DFT results

At the r²SCAN level, C40 VSi2 (remark: the magnetic order is undecided) shows a magnetization M of 0.06 Bohr magnetons per atom. At the RPBE level, the (001) surface of MgZr4N5 (I4/m) shows a ΔE_N (RPBE) of 0.96 eV. At the r²SCAN+rVV10 level, Sb3AsS6 (Pmc21) shows a magnetization M of 0.00 Bohr magnetons per atom. At the r²SCAN+rVV10 level, InVO4 (Cmcm) shows a bulk modulus of 88 GPa. In experiments on it, the bulk modulus is 69 GPa (powder, synchrotron X-ray diffraction in a diamond-anvil cell). At the r²SCAN level, the (10-17) surface plane of thulium indium telluride (Tm2InTe) (R-3m, no. 166) shows a surface energy of 0.86 J m-2. According to r²SCAN+rVV10, RbSbCl6 (C2/c, no. 15) has an average volume per atom of 27.4 Å^3/atom. According to r²SCAN, RbCu2(SO4)2(OH)·H2O (Cm) has a ΔH_f of -1.34 eV per atom. According to r²SCAN+rVV10, Tl2Ba2Ca3Cu4O12 (I4/mmm, no. 139) has a ΔH_f of -1.87 eV per atom. According to a learned potential, HfMn3 (P3m1) (pair: Hf Mn) has a minimum ΔE_swap for one atom pair (MLIP energies and geometries, no DFT relaxation) of -0.10 eV and an E(lowest other ordering) − E(crystal) from an ML potential (ML-relaxed cells without DFT relaxation, smallest cells only unless clearly negative in another) of 156 meV atom⁻¹. According to DD-r²SCANH, kyanite (Al2SiO5) has a calculated band gap E_g of 9.91 eV. As measured, it has a band gap of 9.4 eV (kyanite, 300 K, normal-incidence specular reflectance). At the HSE06 level, sodium barium arsenide (Na4Ba3As4) (Immm, no. 71) shows a calculated minimum direct energy gap of 0.76 eV. According to HSE06, Ba24TaW6ReO48 (Fm-3m, no. 225) (no spin) has a crystal density of 6.63 g cm⁻³. According to r²SCAN, the (110) surface plane of Ti-Nb-Mo compound TiNb4Mo3 (Im-3m, no. 229) has a surface energy of 2.50 J m-2. According to r²SCAN+rVV10, titanium cadmium oxide (Ti3Cd3O) (Fd-3m, no. 227) has a min. optical phonon freq. (Γ point) of 7 cm^-1 and a highest zone-centre vibrational wavenumber excluding the longitudinal-optical (LO) shift of 348 cm^-1. According to HSE06, as a correction to r²SCAN+rVV10, the (001) surface plane of barium tin sulfide (BaSn3S4) (P21/m, no. 11) has an IP (HSE06, most stable facet) of 4.62 eV and a HSE06 electron affinity of 3.54 eV. At the r²SCAN+rVV10 level, LiGaPo2 (I-42d) shows a bulk modulus of 27 GPa. According to r²SCAN+rVV10, a neutral vacant Pb site (VPb) in lead cadmium selenide (Pb3CdSe4) (R-3m, no. 166) has a change in total supercell magnetisation on introducing a vacancy of 0.00 μB. According to r²SCAN+D4, Y2OS2 (P21/c, no. 14) has an average volume per atom of 19.1 Å^3/atom. When it is measured, the volume is 19.20 Å³/atom (293 K, diffraction). According to HSE06, CaCoOTe (P63mc, no. 186) has a calculated band gap E_g of 2.01 eV. According to r²SCAN, the (001) surface plane of vanadium nitride (V32N3) (P2/m, no. 10) has a work function Φ of 4.70 eV. At the r²SCAN+rVV10 level, β-GaSe (P63/mmc) shows a magnetization M of 0.00 Bohr magnetons per atom. According to r²SCAN, a (10-10)-oriented NiAs-type ScTe surface (P63/mmc, no. 194) has a surface energy of 0.64 J m-2. According to r²SCAN, the La-Co compound LaCo2 (P6/mmm, no. 191) has a calculated band gap E_g of 0.00 eV. At the r²SCAN level, the (221) surface of L12 LuPt3 (Pm-3m) shows a surface energy of 2.03 J m-2.